Relaxed structures from a DFT study of Cd on Nb's site in Nb2O5 (C2/c)

They can include metastable forms and reference structures, such as a clean host or a free molecule. Learned potentials proposed many of the starting structures, and made any amorphous part.

A periodic cell (CdNb47O120, charge -1), relaxed in r2SCAN:
168
Lattice="-12.7944 0 -0.0595 -3.5454 7.3394 -10.813 -3.5454 -7.3394 -10.813" pbc="T T T"
O -7.848 0.125 -20.484
Cd -18.718 0.906 -20.286
O -10.408 -0.35 -19.584
O -12.886 0.262 -19.104
O -15.715 -0.146 -18.828
O -11.791 -2.093 -18.249
O -18.187 0.353 -18.095
Nb -9.988 -1.16 -17.605
O -8.194 -0.458 -17.576
Nb -12.841 1.24 -17.574
O -14.615 1.989 -17.583
Nb -6.415 -1.199 -17.529
Nb -16.406 1.23 -17.511
O -17.38 -2.081 -16.918
O -10.995 0.371 -16.924
O -17.321 2.832 -16.81
O -7.05 2.147 -16.453
O -7.121 -2.731 -16.384
O -13.502 -0.264 -16.38
O -9.98 -2.166 -16.068
O -9.924 2.731 -16.061
O -16.322 0.273 -15.979
O -12.491 -2.815 -15.559
O -6.085 -0.371 -15.466
O -12.451 2.098 -15.548
O -8.902 -4.448 -14.885
Nb -10.684 -3.689 -14.888
O -15.304 -2.009 -14.9
Nb -17.097 -1.292 -14.866
O -8.87 0.476 -14.903
Nb -10.669 1.186 -14.897
Nb -7.092 1.206 -14.878
Nb -13.457 3.66 -14.889
Nb -7.132 -3.72 -14.843
Nb -13.525 -1.307 -14.849
O -15.246 2.903 -14.832
Nb -17.001 3.639 -14.845
O -5.325 -2.822 -14.176
O -11.687 -0.348 -14.236
O -5.288 2.114 -14.175
O -11.649 4.517 -14.248
O -14.167 -4.574 -13.809
O -7.843 -2.168 -13.7
O -14.233 0.286 -13.717
O -7.799 2.754 -13.735
O -14.157 5.16 -13.74
O -17.077 -5.153 -13.357
O -10.638 2.162 -13.36
O -17.077 4.688 -13.356
O -10.655 -2.732 -13.342
O -17.084 -0.287 -13.343
O -13.157 -2.042 -12.883
O -13.156 2.801 -12.85
O -6.829 -4.525 -12.819
O -6.816 0.373 -12.824
O -6.787 5.283 -12.835
Nb -11.429 -6.044 -12.178
Nb -7.887 -6.041 -12.186
O -9.65 -5.293 -12.201
O -16.061 -2.813 -12.247
Nb -11.479 -1.164 -12.244
Nb -7.867 -1.158 -12.176
O -9.64 -0.46 -12.225
Nb -14.225 1.305 -12.208
O -16.022 2.012 -12.207
Nb -11.348 3.702 -12.179
Nb -7.788 3.734 -12.184
O -9.568 4.449 -12.194
Nb -14.196 6.184 -12.192
Nb -14.351 -3.776 -12.116
Nb -5 -3.605 -12.129
Nb -5.004 1.257 -12.147
Nb -4.976 6.23 -12.098
O -12.355 5.222 -11.584
O -12.411 -4.512 -11.469
O -6.052 -2.081 -11.497
O -12.427 0.384 -11.528
O -6.03 2.797 -11.5
O -15.01 -5.15 -11.198
O -14.949 4.581 -11.08
O -8.587 -2.706 -10.992
O -14.958 -0.22 -11.021
O -8.543 2.164 -11.038
O -8.591 7.077 -11.031
O -11.345 -7.038 -10.663
O -5.01 5.104 -10.668
O -5.002 -4.607 -10.598
O -11.371 -2.079 -10.608
O -4.999 0.281 -10.607
O -11.353 2.724 -10.635
O -13.796 6.817 -10.298
O -7.61 -5.247 -10.172
O -13.921 -2.729 -10.197
O -7.523 -0.361 -10.133
O -13.897 2.113 -10.149
O -7.525 4.537 -10.141
Nb -5.78 -6.175 -9.498
O -10.401 -4.422 -9.451
Nb -8.58 -3.707 -9.471
Nb -12.095 -3.521 -9.535
O -3.919 -1.976 -9.455
Nb -5.722 -1.276 -9.467
Nb -14.944 -1.204 -9.495
O -10.319 0.461 -9.474
Nb -12.098 1.208 -9.478
Nb -8.54 1.198 -9.496
Nb -5.708 3.628 -9.463
Nb -14.926 3.66 -9.514
O -10.343 5.345 -9.503
Nb -12.148 6.108 -9.505
Nb -8.574 6.076 -9.5
O -3.915 2.919 -9.427
O -6.742 -2.83 -8.838
O -13.128 -0.324 -8.819
O -6.729 2.079 -8.821
O -13.117 4.536 -8.814
O -13.486 -4.89 -8.569
O -14.865 -4.472 -8.337
O -9.253 -2.168 -8.298
O -2.866 0.321 -8.278
O -9.252 2.738 -8.344
O -2.826 5.214 -8.298
O -5.622 -5.209 -7.923
O -12.078 -2.623 -7.947
O -5.708 -0.292 -7.931
O -12.09 2.176 -7.932
O -5.71 4.632 -7.943
O -8.202 -4.567 -7.444
O -14.611 -1.981 -7.405
O -8.213 0.369 -7.442
O -14.62 2.831 -7.443
O -4.533 -3.022 -6.895
Nb -6.408 -3.69 -6.813
Nb -9.206 -1.174 -6.762
O -10.989 -0.425 -6.756
Nb -6.423 1.272 -6.776
O -4.635 2.005 -6.756
Nb -12.813 3.73 -6.781
Nb -9.251 3.711 -6.798
O -11.032 4.461 -6.784
Nb -12.781 -1.119 -6.746
Nb -2.848 1.303 -6.738
Nb -2.736 -3.522 -6.596
O -7.396 -2.108 -6.15
O -13.827 0.407 -6.122
O -7.443 2.809 -6.133
O -9.96 2.147 -5.671
O -9.946 -2.727 -5.631
O -3.542 -0.274 -5.589
O -12.791 -2.14 -5.23
O -6.394 0.283 -5.247
O -12.807 2.747 -5.239
O -2.518 -2.793 -4.741
O -8.906 -0.358 -4.738
O -2.547 2.092 -4.693
O -5.32 -1.983 -4.098
Nb -7.131 -1.243 -4.07
O -11.744 0.464 -4.091
Nb -13.521 1.203 -4.079
Nb -9.967 1.237 -4.089
Nb -3.581 -1.191 -4.012
O -1.758 -0.334 -3.359
O -8.134 2.087 -3.438
O -4.335 0.315 -2.939
O -7.109 -0.272 -2.539
O -9.633 0.38 -2.065
O -12.429 -0.431 -1.428
O -2.577 0.378 -0.752

A periodic cell (CdNb47O120, charge +1), relaxed in r2SCAN with forces of up to 0.21 eV/Å left:
168
Lattice="-12.7944 0 -0.0595 -3.5454 7.3394 -10.813 -3.5454 -7.3394 -10.813" pbc="T T T"
O -7.506 0.339 -20.729
O -10.238 -0.371 -19.66
O -12.759 0.293 -19.178
O -15.613 -0.27 -18.725
O -11.746 -2.083 -18.28
O -18.095 0.353 -18.088
O -8.138 -0.444 -17.673
Nb -9.92 -1.188 -17.618
Nb -6.344 -1.175 -17.569
Nb -12.731 1.284 -17.645
Nb -16.291 1.28 -17.537
O -14.5 2.012 -17.543
O -10.949 0.364 -16.961
O -17.343 -2.097 -16.936
O -17.34 2.838 -16.921
O -13.484 -0.281 -16.521
O -7.088 -2.711 -16.408
O -7.056 2.158 -16.424
O -9.926 -2.162 -16.079
O -9.915 2.723 -16.074
O -16.279 0.287 -15.994
O -12.45 -2.784 -15.578
O -12.436 2.08 -15.577
O -6.045 -0.373 -15.487
Nb -13.478 -1.226 -14.979
O -8.872 -4.423 -14.886
Nb -10.659 -3.706 -14.9
Nb -7.079 -3.707 -14.884
O -15.244 -2.006 -14.882
Nb -17.032 -1.269 -14.903
O -8.842 0.445 -14.921
Nb -10.622 1.172 -14.95
Nb -7.056 1.182 -14.888
O -15.277 2.923 -14.906
Nb -13.472 3.611 -14.929
Nb -17.049 3.664 -14.905
O -11.661 -0.357 -14.272
O -11.671 4.51 -14.263
O -5.266 -2.819 -14.192
O -5.266 2.122 -14.187
O -14.184 0.298 -13.785
O -7.788 -2.153 -13.722
O -7.813 2.702 -13.719
O -14.169 5.153 -13.749
O -14.227 -4.65 -13.643
O -17.072 -5.171 -13.404
O -10.64 -2.687 -13.384
O -10.614 2.13 -13.379
O -16.961 4.722 -13.383
O -17.033 -0.306 -13.348
O -13.157 -2.02 -12.943
O -13.153 2.787 -12.884
O -6.792 -4.531 -12.826
O -6.748 0.372 -12.833
O -6.842 5.23 -12.845
Nb -11.377 -6.104 -12.184
Nb -7.842 -6.076 -12.232
O -9.627 -5.316 -12.2
Nb -4.961 -3.639 -12.175
Nb -14.06 -3.481 -12.242
Nb -7.735 -1.183 -12.187
Nb -11.28 -1.114 -12.232
O -9.522 -0.41 -12.169
Nb -14.18 1.246 -12.227
Nb -4.947 1.259 -12.159
O -15.961 1.986 -12.22
Nb -11.329 3.628 -12.233
O -9.579 4.431 -12.207
Nb -14.041 6.068 -12.165
Nb -5.192 6.056 -12.202
O -15.926 -3.043 -12.099
Nb -7.843 3.616 -12.148
O -12.37 0.372 -11.57
O -12.345 5.206 -11.601
O -12.583 -4.644 -11.457
O -5.961 -2.07 -11.516
O -5.996 2.797 -11.515
O -16.184 -6.551 -11.274
O -14.874 -0.317 -11.071
O -14.969 4.586 -11.092
O -8.493 -2.709 -11.028
O -8.542 2.131 -11.011
O -8.526 7.069 -11.047
O -11.39 -2.185 -10.763
O -11.335 2.706 -10.666
O -11.315 -7.061 -10.65
O -4.987 -4.604 -10.626
O -4.953 0.299 -10.609
O -5.024 5.153 -10.644
O -13.771 6.833 -10.255
O -13.926 -2.884 -10.172
O -13.877 2.091 -10.182
O -7.502 -5.256 -10.145
O -7.476 -0.361 -10.12
O -7.504 4.51 -10.145
Nb -5.81 -6.11 -9.505
O -10.271 -4.408 -9.514
Nb -12.067 -3.679 -9.463
Nb -8.518 -3.656 -9.473
O -3.893 -1.974 -9.46
Nb -14.908 -1.27 -9.507
Nb -5.674 -1.243 -9.455
O -10.308 0.426 -9.491
Nb -8.536 1.143 -9.453
Nb -12.096 1.189 -9.497
O -3.902 2.909 -9.458
Nb -14.914 3.64 -9.527
Nb -5.705 3.596 -9.461
O -10.302 5.342 -9.533
Nb -12.124 6.103 -9.455
Nb -8.551 6.059 -9.515
Cd -14.73 -6.143 -9.382
O -13.107 -0.358 -8.868
O -6.681 -2.803 -8.816
O -6.72 2.069 -8.811
O -13.084 4.503 -8.848
O -12.908 -5.172 -8.681
O -2.913 -4.491 -8.356
O -9.223 -2.14 -8.329
O -2.829 0.289 -8.325
O -9.239 2.705 -8.317
O -2.779 5.205 -8.321
O -12.009 -2.631 -7.975
O -12.074 2.149 -7.955
O -5.653 -5.195 -7.945
O -5.676 -0.278 -7.91
O -5.677 4.598 -7.939
O -8.17 -4.512 -7.468
O -14.565 -2.074 -7.485
O -14.602 2.817 -7.48
O -8.202 0.363 -7.432
Nb -2.797 -3.652 -6.795
Nb -6.363 -3.597 -6.78
Nb -12.795 -1.158 -6.799
Nb -9.241 -1.168 -6.769
O -11.002 -0.414 -6.773
Nb -6.4 1.269 -6.756
Nb -2.836 1.284 -6.79
O -4.622 2.007 -6.779
Nb -12.793 3.709 -6.8
Nb -9.223 3.722 -6.799
O -11.008 4.443 -6.801
O -4.594 -2.89 -6.734
O -13.838 0.375 -6.164
O -7.415 -2.078 -6.117
O -7.429 2.813 -6.118
O -3.577 -0.283 -5.667
O -9.943 -2.723 -5.639
O -9.958 2.202 -5.592
O -12.783 -2.142 -5.266
O -12.79 2.713 -5.271
O -6.399 0.293 -5.219
O -2.513 -2.781 -4.673
O -8.926 -0.346 -4.743
O -2.536 2.087 -4.74
O -5.354 -1.992 -4.084
Nb -7.128 -1.268 -4.079
Nb -3.571 -1.25 -4.133
O -11.744 0.452 -4.077
Nb -13.53 1.172 -4.124
Nb -9.96 1.196 -4.074
O -1.787 -0.354 -3.425
O -8.159 2.118 -3.404
O -4.307 0.286 -2.953
O -7.141 -0.28 -2.529
O -9.651 0.349 -2.05
O -12.476 -0.346 -1.295
O -2.507 0.358 -0.772

A periodic cell (CdNb47O120, charge +3), relaxed in r2SCAN with forces of up to 0.36 eV/Å left:
168
Lattice="-12.7944 0 -0.0595 -3.5454 7.3394 -10.813 -3.5454 -7.3394 -10.813" pbc="T T T"
O -7.62 0.339 -20.32
O -10.313 -0.405 -19.602
O -12.802 0.302 -19.184
O -15.692 -0.221 -18.814
O -11.792 -2.082 -18.283
O -18.189 0.408 -18.145
Nb -16.367 1.348 -17.683
Nb -12.777 1.303 -17.667
O -14.574 2.037 -17.658
Nb -9.966 -1.175 -17.598
Nb -6.396 -1.154 -17.612
O -8.192 -0.45 -17.599
O -17.374 -2.06 -16.99
O -10.992 0.377 -16.973
O -17.379 2.876 -16.925
O -7.112 -2.725 -16.457
O -13.534 -0.238 -16.537
O -7.055 2.177 -16.517
O -9.964 -2.149 -16.05
O -16.307 0.369 -16.09
O -9.929 2.734 -16.094
O -12.481 -2.768 -15.595
O -12.438 2.093 -15.602
O -6.08 -0.352 -15.533
Nb -7.152 -3.736 -14.955
O -15.263 -1.966 -14.953
Nb -13.495 -1.186 -14.998
Nb -17 -1.124 -15.04
O -8.918 -4.438 -14.941
Nb -10.701 -3.668 -14.905
O -8.841 0.495 -14.927
Nb -10.651 1.197 -14.936
Nb -7.071 1.222 -14.93
O -15.2 2.874 -14.861
Nb -13.416 3.669 -14.941
Nb -16.929 3.612 -14.845
O -5.255 -2.789 -14.291
O -11.676 -0.352 -14.271
O -11.629 4.529 -14.278
O -5.249 2.104 -14.217
O -7.796 -2.168 -13.772
O -14.188 0.31 -13.791
O -7.751 2.759 -13.761
O -14.153 5.161 -13.791
O -14.242 -4.642 -13.653
O -17.041 -5.168 -13.401
O -10.659 -2.691 -13.364
O -17.045 -0.288 -13.417
O -10.624 2.166 -13.394
O -17.012 4.659 -13.358
O -13.178 -2.023 -12.968
O -6.755 0.368 -12.863
O -13.124 2.809 -12.886
O -6.763 -4.495 -12.845
O -6.766 5.316 -12.828
Nb -4.985 -3.458 -12.489
Nb -14.096 -3.466 -12.266
Nb -7.786 -1.172 -12.254
Nb -14.156 1.313 -12.261
Nb -11.404 -6.103 -12.215
O -9.632 -5.265 -12.19
O -15.993 -2.942 -12.235
Nb -11.312 -1.109 -12.237
O -9.553 -0.395 -12.209
Nb -4.949 1.246 -12.168
O -15.977 1.98 -12.243
Nb -11.304 3.739 -12.239
Nb -7.741 3.732 -12.212
O -9.527 4.454 -12.222
Nb -14.195 6.146 -12.225
Nb -7.862 -5.953 -12.086
Nb -4.947 6.219 -12.143
O -5.988 -2.086 -11.565
O -12.387 0.384 -11.582
O -12.332 5.226 -11.631
O -12.601 -4.609 -11.489
O -5.982 2.773 -11.52
O -14.88 -0.302 -11.1
O -8.516 2.182 -11.056
O -14.917 4.556 -11.123
O -8.523 -2.662 -11.046
O -8.514 7.121 -11.024
O -11.459 -2.177 -10.756
O -11.331 -7.025 -10.671
O -4.758 -4.618 -10.661
O -4.84 0.189 -10.651
O -11.311 2.752 -10.667
O -4.98 5.171 -10.65
O -13.77 6.823 -10.335
O -7.459 -5.155 -10.197
O -13.987 -2.851 -10.209
O -7.475 -0.329 -10.158
O -13.881 2.075 -10.189
O -7.493 4.535 -10.165
O -3.512 -4.355 -10.069
Nb -14.924 3.638 -9.55
O -10.32 5.348 -9.569
Cd -14.904 -6.263 -9.49
Nb -5.723 -6.282 -9.475
O -10.316 -4.394 -9.532
Nb -12.106 -3.692 -9.506
Nb -8.537 -3.644 -9.506
O -3.851 -2.128 -9.477
Nb -5.823 -1.152 -9.497
Nb -14.72 -1.131 -9.511
O -10.292 0.444 -9.521
Nb -12.027 1.296 -9.548
Nb -8.547 1.271 -9.488
O -3.907 2.9 -9.473
Nb -5.684 3.654 -9.475
Nb -12.147 6.091 -9.517
Nb -8.569 6.053 -9.518
O -3.749 -3.444 -8.959
O -6.677 -2.775 -8.857
O -13.063 -0.352 -8.866
O -13.102 4.502 -8.858
O -13.189 -5.108 -8.767
O -6.713 2.093 -8.833
O -9.216 -2.115 -8.369
O -2.897 0.219 -8.328
O -9.265 2.744 -8.347
O -2.801 5.202 -8.347
O -5.647 -5.138 -7.977
O -12.062 -2.649 -8.004
O -12.059 2.163 -7.959
O -5.674 -0.273 -7.936
O -5.691 4.603 -7.924
O -8.2 -4.493 -7.5
O -14.596 -2.123 -7.477
O -8.183 0.387 -7.462
O -14.607 2.776 -7.502
Nb -6.365 -3.673 -6.84
Nb -12.722 -1.175 -6.766
Nb -9.166 -1.171 -6.798
O -10.971 -0.439 -6.751
Nb -6.418 1.317 -6.779
Nb -2.831 1.252 -6.79
O -4.601 1.983 -6.789
Nb -12.825 3.736 -6.829
Nb -9.265 3.742 -6.793
O -11.042 4.466 -6.827
O -4.573 -2.865 -6.719
Nb -2.789 -3.361 -6.333
O -7.402 -2.079 -6.151
O -13.817 0.338 -6.182
O -7.448 2.831 -6.138
O -9.932 -2.73 -5.684
O -3.538 -0.282 -5.595
O -9.971 2.215 -5.609
O -6.387 0.3 -5.263
O -12.819 2.737 -5.294
O -12.782 -2.181 -5.245
O -8.908 -0.333 -4.761
O -2.539 2.083 -4.751
O -2.54 -2.726 -4.603
Nb -7.091 -1.241 -4.117
O -11.731 0.456 -4.116
Nb -13.492 1.203 -4.138
Nb -9.944 1.193 -4.095
O -5.309 -1.951 -4.047
Nb -3.621 -1.022 -3.926
O -1.735 -0.323 -3.374
O -8.176 2.137 -3.426
O -4.327 0.435 -2.907
O -7.107 -0.239 -2.569
O -9.629 0.362 -2.08
O -12.412 -0.401 -1.398
O -2.467 0.422 -0.71

A periodic cell (CdNb47O120, charge -2, atomic moments summing to 0.8 μB), relaxed in r2SCAN:
168
Lattice="-12.7944 0 -0.0595 -3.5454 7.3394 -10.813 -3.5454 -7.3394 -10.813" pbc="T T T"
O -7.658 0.259 -20.304
O -10.32 -0.363 -19.602
O -12.824 0.281 -19.141
O -15.643 -0.285 -18.76
O -11.766 -2.092 -18.261
O -18.141 0.342 -18.123
Nb -9.949 -1.158 -17.615
Nb -6.373 -1.182 -17.571
O -8.167 -0.458 -17.56
Nb -16.348 1.272 -17.598
Nb -12.774 1.282 -17.615
O -14.552 1.995 -17.563
O -17.363 -2.098 -16.949
O -10.968 0.374 -16.947
O -17.363 2.826 -16.948
O -13.483 -0.276 -16.454
O -7.094 -2.737 -16.417
O -7.083 2.167 -16.415
O -9.965 -2.17 -16.08
O -9.933 2.731 -16.052
O -16.322 0.28 -16.048
O -12.472 -2.812 -15.567
O -12.456 2.089 -15.56
O -6.069 -0.377 -15.498
O -8.872 -4.436 -14.896
Nb -10.653 -3.697 -14.901
Nb -7.08 -3.714 -14.881
O -15.259 -1.997 -14.913
Nb -17.046 -1.26 -14.916
Nb -13.475 -1.255 -14.919
O -8.864 0.46 -14.895
Nb -10.653 1.194 -14.907
Nb -7.081 1.185 -14.882
O -15.271 2.907 -14.899
Nb -17.056 3.642 -14.906
Nb -13.487 3.641 -14.901
O -11.673 -0.352 -14.267
O -11.646 4.502 -14.255
O -5.287 -2.808 -14.215
O -5.271 2.086 -14.203
O -14.2 -4.602 -13.756
O -14.208 0.283 -13.75
O -7.81 -2.162 -13.732
O -7.788 2.729 -13.714
O -14.146 5.149 -13.731
O -17.06 -5.156 -13.405
O -10.637 -2.715 -13.367
O -17.045 -0.283 -13.375
O -10.627 2.146 -13.354
O -17.045 4.631 -13.373
O -13.147 -2.042 -12.895
O -13.153 2.785 -12.866
O -6.783 -4.521 -12.838
O -6.771 0.365 -12.831
O -6.769 5.272 -12.824
O -16.011 -2.824 -12.256
Nb -11.391 -6.065 -12.192
Nb -7.827 -6.06 -12.189
O -9.606 -5.329 -12.224
Nb -14.231 -3.568 -12.245
Nb -4.978 -3.629 -12.165
Nb -11.369 -1.17 -12.202
Nb -7.806 -1.18 -12.194
O -9.576 -0.435 -12.205
Nb -14.185 1.264 -12.213
Nb -4.969 1.263 -12.165
O -15.977 1.985 -12.209
Nb -11.344 3.691 -12.191
Nb -7.782 3.724 -12.18
O -9.562 4.437 -12.196
Nb -14.184 6.17 -12.177
Nb -4.966 6.182 -12.145
O -12.343 5.212 -11.599
O -12.402 -4.519 -11.548
O -6.001 -2.085 -11.517
O -12.388 0.375 -11.549
O -5.992 2.805 -11.512
O -15.03 -5.179 -11.363
O -14.927 4.558 -11.09
O -8.529 -2.704 -11.032
O -14.894 -0.292 -11.042
O -8.516 2.171 -11.021
O -8.535 7.068 -11.04
O -11.334 -7.042 -10.663
O -11.38 -2.142 -10.678
O -4.961 -4.613 -10.634
O -4.966 0.283 -10.628
O -11.348 2.713 -10.645
O -4.969 5.145 -10.648
O -13.778 6.796 -10.283
O -7.544 -5.238 -10.187
O -13.943 -2.871 -10.202
O -13.883 2.079 -10.163
O -7.488 -0.356 -10.143
O -7.49 4.536 -10.142
Cd -14.929 -6.219 -9.455
Nb -5.666 -6.192 -9.484
O -10.301 -4.423 -9.506
Nb -12.106 -3.741 -9.501
Nb -8.516 -3.718 -9.506
O -3.908 -1.974 -9.475
Nb -14.908 -1.28 -9.506
Nb -5.698 -1.262 -9.473
O -10.295 0.445 -9.494
Nb -12.08 1.184 -9.496
Nb -8.515 1.183 -9.49
O -3.903 2.903 -9.451
Nb -14.907 3.634 -9.525
Nb -5.689 3.63 -9.469
O -10.301 5.346 -9.53
Nb -12.123 6.093 -9.499
Nb -8.542 6.084 -9.499
O -13.11 -0.362 -8.865
O -12.991 -5.219 -8.752
O -6.713 -2.803 -8.832
O -6.711 2.085 -8.819
O -13.092 4.497 -8.842
O -2.925 -4.465 -8.331
O -9.241 -2.152 -8.344
O -2.842 0.278 -8.309
O -9.24 2.72 -8.33
O -2.801 5.181 -8.31
O -12.075 -2.682 -7.996
O -5.674 -5.16 -7.921
O -5.681 -0.277 -7.938
O -12.074 2.146 -7.949
O -5.675 4.62 -7.94
O -8.221 -4.521 -7.464
O -14.587 -2.058 -7.478
O -14.601 2.798 -7.466
O -8.199 0.363 -7.446
Nb -6.359 -3.656 -6.802
Nb -2.822 -3.629 -6.78
Nb -12.778 -1.19 -6.808
Nb -9.207 -1.201 -6.799
O -10.996 -0.452 -6.785
Nb -6.402 1.263 -6.773
Nb -2.826 1.254 -6.767
O -4.613 1.986 -6.771
Nb -12.802 3.713 -6.81
Nb -9.229 3.715 -6.799
O -11.015 4.439 -6.803
O -4.62 -2.867 -6.725
O -13.814 0.361 -6.155
O -7.422 -2.093 -6.132
O -7.428 2.805 -6.13
O -9.949 -2.727 -5.634
O -3.539 -0.28 -5.604
O -9.951 2.168 -5.63
O -12.776 -2.163 -5.263
O -12.786 2.72 -5.275
O -6.388 0.272 -5.245
O -2.505 -2.787 -4.668
O -8.912 -0.366 -4.745
O -2.52 2.081 -4.722
O -5.317 -1.991 -4.053
Nb -7.109 -1.286 -4.082
Nb -3.537 -1.258 -4.059
O -11.72 0.458 -4.092
Nb -13.506 1.18 -4.117
Nb -9.925 1.171 -4.104
O -1.731 -0.352 -3.384
O -8.142 2.097 -3.444
O -4.263 0.292 -2.915
O -7.125 -0.275 -2.562
O -9.64 0.381 -2.057
O -12.423 -0.454 -1.421
O -2.481 0.368 -0.717

A periodic cell (CdNb47O120, atomic moments summing to 0.9 μB), relaxed in r2SCAN with forces of up to 0.18 eV/Å left:
168
Lattice="-12.7944 0 -0.0595 -3.5454 7.3394 -10.813 -3.5454 -7.3394 -10.813" pbc="T T T"
O -7.567 0.536 -20.622
O -10.25 -0.373 -19.633
O -12.762 0.287 -19.163
O -15.64 -0.286 -18.752
O -11.751 -2.082 -18.268
O -18.099 0.349 -18.105
O -8.142 -0.449 -17.65
Nb -9.923 -1.189 -17.594
Nb -6.348 -1.173 -17.57
Nb -12.723 1.286 -17.629
Nb -16.287 1.26 -17.533
O -14.499 1.994 -17.524
O -10.954 0.363 -16.956
O -17.352 -2.102 -16.93
O -17.349 2.808 -16.942
O -13.493 -0.292 -16.512
O -7.091 -2.717 -16.404
O -7.072 2.15 -16.432
O -9.931 -2.161 -16.055
O -9.926 2.741 -16.053
O -16.282 0.269 -15.988
O -12.456 -2.783 -15.561
O -12.437 2.069 -15.569
O -6.053 -0.38 -15.488
Nb -13.49 -1.223 -14.964
O -8.88 -4.419 -14.873
Nb -10.668 -3.708 -14.883
Nb -7.087 -3.703 -14.874
O -15.256 -2.01 -14.863
Nb -17.045 -1.269 -14.889
O -8.854 0.446 -14.914
Nb -10.636 1.195 -14.918
Nb -7.072 1.181 -14.889
O -15.271 2.9 -14.914
Nb -17.061 3.629 -14.906
Nb -13.485 3.617 -14.921
O -11.673 -0.36 -14.255
O -11.641 4.498 -14.265
O -5.281 -2.823 -14.182
O -5.264 2.064 -14.204
O -14.194 0.295 -13.774
O -14.13 5.115 -13.754
O -7.798 -2.143 -13.721
O -7.792 2.719 -13.725
O -14.239 -4.652 -13.63
O -17.088 -5.182 -13.362
O -10.648 -2.687 -13.369
O -10.614 2.131 -13.359
O -17.099 4.58 -13.36
O -17.045 -0.317 -13.33
O -13.177 -2.031 -12.924
O -13.145 2.771 -12.876
O -6.817 -4.528 -12.82
O -6.761 0.384 -12.826
O -6.802 5.262 -12.839
Nb -11.4 -6.122 -12.172
Nb -7.857 -6.09 -12.229
O -9.65 -5.335 -12.2
Nb -14.08 -3.491 -12.22
Nb -7.742 -1.169 -12.187
Nb -11.284 -1.104 -12.233
O -9.532 -0.394 -12.16
Nb -14.173 1.251 -12.217
Nb -4.954 1.275 -12.158
O -15.962 1.979 -12.21
Nb -11.351 3.677 -12.193
Nb -7.802 3.691 -12.18
O -9.568 4.428 -12.2
Nb -14.197 6.115 -12.195
Nb -5.053 6.151 -12.171
Nb -5 -3.637 -12.148
O -15.947 -3.079 -12.058
O -12.378 0.366 -11.557
O -12.348 5.191 -11.588
O -5.972 -2.035 -11.523
O -5.985 2.816 -11.509
O -12.604 -4.65 -11.439
O -14.884 -0.324 -11.064
O -14.925 4.533 -11.084
O -8.504 -2.691 -11.026
O -8.518 2.166 -11.011
O -8.539 7.064 -11.033
O -16.229 -6.189 -10.94
O -11.391 -2.178 -10.76
O -11.329 -7.064 -10.63
O -5.141 -4.507 -10.566
O -4.961 0.31 -10.606
O -11.343 2.7 -10.645
O -4.988 5.197 -10.619
O -13.794 6.784 -10.281
O -13.928 -2.877 -10.153
O -13.883 2.066 -10.158
O -7.591 -5.248 -10.125
O -7.48 -0.346 -10.116
O -7.496 4.53 -10.14
Nb -5.936 -6.074 -9.462
O -10.281 -4.384 -9.512
Nb -12.07 -3.647 -9.458
Nb -14.911 -1.254 -9.492
O -10.297 0.439 -9.482
Nb -12.083 1.192 -9.48
Nb -8.522 1.184 -9.471
Nb -14.914 3.619 -9.513
Nb -5.698 3.629 -9.468
O -10.311 5.318 -9.531
Nb -8.573 6.05 -9.502
Nb -12.143 6.068 -9.48
Cd -14.609 -6.121 -9.404
Nb -8.549 -3.6 -9.448
O -3.901 -1.959 -9.444
Nb -5.682 -1.228 -9.45
O -3.911 2.906 -9.444
O -13.11 -0.358 -8.853
O -6.696 -2.782 -8.801
O -6.716 2.093 -8.804
O -13.091 4.478 -8.826
O -12.856 -5.157 -8.655
O -2.897 -4.504 -8.362
O -9.24 -2.102 -8.317
O -2.836 0.295 -8.309
O -9.243 2.719 -8.306
O -2.783 5.202 -8.32
O -12 -2.615 -7.959
O -5.699 -5.181 -7.898
O -5.676 -0.263 -7.905
O -12.071 2.141 -7.927
O -5.679 4.608 -7.928
O -8.195 -4.493 -7.452
O -14.565 -2.076 -7.472
O -14.606 2.806 -7.453
O -8.204 0.381 -7.417
Nb -2.803 -3.665 -6.803
Nb -6.372 -3.578 -6.759
Nb -12.806 -1.162 -6.772
O -11.013 -0.402 -6.752
Nb -2.844 1.272 -6.76
O -4.622 2.008 -6.751
Nb -12.8 3.704 -6.784
Nb -9.229 3.726 -6.782
O -11.016 4.443 -6.782
O -4.599 -2.889 -6.735
Nb -9.25 -1.136 -6.742
Nb -6.407 1.277 -6.747
O -7.418 -2.054 -6.107
O -13.837 0.377 -6.143
O -7.431 2.823 -6.103
O -9.935 -2.719 -5.64
O -3.557 -0.29 -5.631
O -9.955 2.208 -5.577
O -12.79 -2.15 -5.243
O -6.405 0.3 -5.211
O -12.801 2.722 -5.242
O -2.517 -2.805 -4.688
O -8.931 -0.341 -4.728
O -2.537 2.086 -4.714
O -5.342 -1.988 -4.067
Nb -7.123 -1.277 -4.065
Nb -3.545 -1.278 -4.098
O -11.745 0.465 -4.098
Nb -13.53 1.185 -4.095
Nb -9.965 1.199 -4.056
O -1.778 -0.358 -3.41
O -8.166 2.121 -3.39
O -4.315 0.288 -2.951
O -7.146 -0.288 -2.515
O -9.658 0.345 -2.045
O -12.454 -0.596 -1.55
O -2.517 0.381 -0.744
